LAK predicts that Mg2PbSiAs4 [No. 82] has an electron effective mass of 0.36 m_e.
CAM-B3LYP gives MgZrIrTl [F-43m] a calculated smallest direct gap of 3.956 eV.
r2SCAN gives Rb4H2O2BrCl [Pm] a mean electronic relative permittivity of 2.365 and a long-wavelength refractive index (mean over directions) of 1.538.
revTPSS gives tetragonal zircon bismuth vanadium tetraoxide (+4.5% uniaxial strain along [001], other dimensions held) an energy relative to the unstrained cell of 21.74 meV/atom and a uniaxial stress, positive in tension of 10.37 GPa.
WC predicts that ordered Cd0.2Mg0.6Zn0.2S0.4Te0.6 [No. 8] has a calculated band gap of 1.10 eV.
PET-OMat-S (machine-learned potential) predicts that ordered CdS0.2Se0.8 [No. 82] (remark: without LO-TO splitting) has a highest zone-center phonon of 245 cm-1.
PET-MAD-S 1.6 (machine-learned potential) gives stannite CuZn2InS4 [I-42m] a volume of 20.4 Å³/atom.
r2SCAN predicts that ordered Zn0.25Cd0.75S0.25Te0.75 [No. 156] has a hole mass (harmonic mean over directions) of 0.237 m_e.
In experiments on unstrained AlAs (F-43m), the thermal conductivity is 91 W/(m K) (300 K, handbook value). PBEsol gives zinc-blende AlAs [F-43m] (-0.75% biaxial strain in the (110) plane) a lowest optical phonon at the zone centre (negative if imaginary) of 357.4 cm⁻¹, a mean lattice thermal conductivity at 300 K of 73.28 W/(m K) and a mean lattice thermal conductivity at 300 K with a single isotope of each element of 73.28 W/(m K).
r²SCAN+SOC gives TaV2SiC4 [No. 156] (+2% biaxial strain in the (10-10) plane) a volume of 12.0 Å³/atom.
HSE06 gives BeZn4S3Te2 [No. 160] (+2% biaxial strain in the (10-10) plane) a lowest optical phonon at the zone centre (negative if imaginary) of 36.24 cm⁻¹.
PBEsol gives BaSrCa2Cu [No. 123] a resistivity at 300 K of 49.1 μΩ cm.
PBEsol predicts that CaAuPdGe2 [No. 119] has a formation energy of -0.60 eV/atom.
r2SCAN predicts that ordered Ge0.2Si0.8C [No. 119] has a hole mass (harmonic mean over directions) of 0.462 m_e, a shear modulus (Hill average) of 193.8 GPa, a Young's modulus (Hill average) of 449.2 GPa, an elastic constant C11 of 514.5 GPa and an elastic constant C12 of 15.23 GPa.
PBEsol predicts that V6RhPd [No. 200] has a resistivity at 300 K of 93.5 μΩ cm.
r2SCAN gives AgZn2BO4 [No. 121] a formation energy of -1.66 eV/atom.